HSE06 predicts that trigonal titanium dioxide (TiO₂) [P3₂21] (-1.6% uniaxial strain parallel to [11̄00]) has a computed smallest direct gap of 5.144 eV. Experimentally, unstrained TiO2 (anatase, I41/amd) has a smallest direct gap of 3.98 eV (experiment quoted from earlier work).

LDA gives rutile SnO2 [P42/mnm] (remark: without LO-TO splitting) a highest zone-center phonon of 742 cm-1. Experimentally, it has a highest zone-centre phonon of 773 cm⁻¹ (rutile (cassiterite), Raman).

PBEsol predicts that orthorhombic Sn₂SiGeO₈ [Immm] ((001)-plane biaxial strain: -1.5%) has a lattice constant a of 5.929 Å, a lattice constant b of 6.271 Å, a lattice constant c of 6.517 Å, a density of 6.388 g/cm³, a mean distance to the nearest neighbour of 1.840 Å and a shortest distance from O to its first shell of neighbours of 1.778 Å.

PW91+SOC predicts that a two-dimensional structure of iron selenide (FeSe) (remark: doubtful) has a work function of 4.4 eV.

PBEsol predicts that layered hexagonal scandium nitride (initial structure: wurtzite) has a formation energy of -1.9 eV/atom. When ScN (Fm-3m) is measured, the formation enthalpy is -285 kJ/mol (298 K).

PBE predicts that FeNbO4 [I-4m2] (remark: not the ground state) has a density of 4.632 g/cm³, a mean distance to the nearest neighbour of 1.992 Å, a lattice constant a of 3.880 Å, a lattice constant c of 10.13 Å and a mean distance from the Fe site to its 6 nearest neighbours of 2.059 Å.

PET-MAD-S 1.6 (machine-learned potential) gives tetragonal RuMoNiSi₆ [I4mm] (under 4.5 GPa pressure) a volume of 14 Å³/atom.

PBEsol predicts that B1 indium nitride has a bulk modulus of 179 GPa. As measured, it has a bulk modulus of 170 GPa (rocksalt).

r2SCAN predicts that monoclinic PdCu₅Sn₂ [Pm] (+1% uniaxial strain parallel to [100]) has a lattice constant a of 4.821 Å, a lattice constant b of 4.373 Å, a lattice constant c of 5.485 Å, a density of 9.501 g/cm³, a mean distance to the nearest neighbour of 2.631 Å and a shortest distance from Cu to its first shell of neighbours of 2.576 Å.

PBE gives LaFe3Si2 [P6/mmm] (-2.4% biaxial strain in the (0001) plane) (remark: doubtful) an energy relative to the unstrained cell of 12.89 meV/atom.

r2SCAN gives wurtzite HgTe [P63mc] (+2.4% biaxial strain in the (11-20) plane) a lowest optical phonon at the zone centre (negative if imaginary) of 21.25 cm⁻¹.

PBE gives tetragonal Lu₂ScInN₄ [I4̄m2] a formation energy of -1.5 eV/atom.

PBEsol gives Nb2W3C2N3 [Pm] a density of states within about 0.2 eV of the Fermi level of 0.179 states/eV per atom.

PBE predicts that L10 PtPd has a density of 16.27 g/cm³, a mean distance to the nearest neighbour of 2.791 Å, a lattice constant a of 2.793 Å, a lattice constant c of 3.944 Å and a mean distance from the Pd site to its 12 nearest neighbours of 2.792 Å.

LDA (VWN) gives GeSb [P63/mmc] a computed band gap of 0.0 eV.

LDA predicts that trigonal ordered Sn₀.₂₅Si₀.₂₅Ge₀.₅ [P3m1] has a density of states within about 0.2 eV of the Fermi level of 0.100 states/eV per atom.